monoclinic Zr₃Pt₂Se₁₀ [C2/m, No. 12] was studied in rev-vdW-DF2, where its volume equals 24.1 Å³/atom. monoclinic BaSr₃Ca₄Sn₄ [Pm, No. 6] was studied in r2SCAN, where its volume equals 35.9 Å³/atom. Within PBEsol, monoclinic Sn₂Si₅ [C2/m, No. 12] is found to have a volume of 23.7 Å³/atom. Within HSE06, Na2LiBa3SbBi2 [Amm2] is found to have a volume of 35.4 Å³/atom. Within HSE06, monoclinic Ni₂ZnSnPb₃ [Cm, No. 8] is found to have a volume of 21.3 Å³/atom. thortveitite-type calcium pyroarsenate [C2/m, No. 12] was studied in PBEsol, where its volume equals 14.3 Å³/atom. Within PBEsol, triclinic Au₃Sn₃BiSb₂ [P1, No. 1] is found to have a volume of 25.3 Å³/atom. trigonal AcCuTeO₆ [P312, No. 149] was studied in MACE-MPA-0 (machine-learned potential), where its volume equals 14.3 Å³/atom. CaMgCo3O8 [Cm] was studied in r2SCAN, where its volume equals 10.4 Å³/atom. Within SevenNet-0 (machine-learned potential), orthorhombic FeCo₅ [Cmmm, No. 65] is found to have a volume of 11.1 Å³/atom. tetragonal Fr₂AgAuCl₆ [I4/mmm, No. 139] was studied in PBEsol, where its volume equals 29.1 Å³/atom. Within PBEsol, In2AlPAs2 [P-3m1] is found to have a volume of 20.3 Å³/atom. In experiments on GaI2 (R3c), the volume is 39.97 Å³/atom (diffraction). monoclinic gallium diiodide [C2, No. 5] was studied in HSE06, where its volume equals 46.3 Å³/atom. La4OsRhFe2Si8 [Cm] was studied in r2SCAN, where its volume equals 18.6 Å³/atom. Within PBEsol, tetragonal iron indium sulfide [I4̄2m, No. 121] is found to have a volume of 23.7 Å³/atom. Within r2SCAN, Ti2GeO6 [P42/mnm] is found to have a volume of 10.1 Å³/atom. triclinic SrMgHfZrSb₄ [P1̄, No. 2] was studied in r2SCAN, where its volume equals 28.2 Å³/atom. monoclinic potassium tetrafluoropalladate(II) [C2/m, No. 12] was studied in r2SCAN, where its volume equals 17.1 Å³/atom. rhombohedral TiHf₂NbC₄ [R3m, No. 160] was studied in r2SCAN, where its volume equals 11.6 Å³/atom. orthorhombic Mg₄Sn₃ [Immm, No. 71] was studied in SevenNet-0 (machine-learned potential), where its volume equals 23.9 Å³/atom. Within PET-OMAD-S+D3(BJ) (machine-learned potential), Cu4Mg2SiGeSe7S [Pm] is found to have a volume of 20.7 Å³/atom. Within r2SCAN, monoclinic SnZnGe₂O₆ [C2/c, No. 15] is found to have a volume of 14.6 Å³/atom. Measurements on Pd2B (Pnnm) find a volume of 12.47 Å³/atom (diffraction). Within r²SCAN+SOC, Pd2B [Pnnm] is found to have a volume of 12.7 Å³/atom. Sc5IrZn4 [P4/mmm] was studied in r2SCAN, where its volume equals 18.1 Å³/atom. Within PET-OMAD-S (machine-learned potential), tetragonal RbLiCdSe₂ [I4̄m2, No. 119] is found to have a volume of 26.1 Å³/atom. monoclinic Al₈P₅BiAs₂ [Pm, No. 6] was studied in PBEsol, where its volume equals 22.2 Å³/atom. Nb6VPd [I4/mmm] was studied in r2SCAN, where its volume equals 17.1 Å³/atom. monoclinic Hf₂ZnSi [P2₁/m, No. 11] was studied in r2SCAN, where its volume equals 17.6 Å³/atom. Within PBEsol, ZnGa2Te4 [I-42m] is found to have a volume of 29.5 Å³/atom. triclinic Cs₂CeI₃Br₃ [P1, No. 1] was studied in PBEsol, where its volume equals 41.1 Å³/atom. rhombohedral SrCa₆ [R3̄, No. 148] was studied in r2SCAN, where its volume equals 45.0 Å³/atom. cubic CoNiAs [F4̄3m, No. 216] was studied in r2SCAN, where its volume equals 12.9 Å³/atom.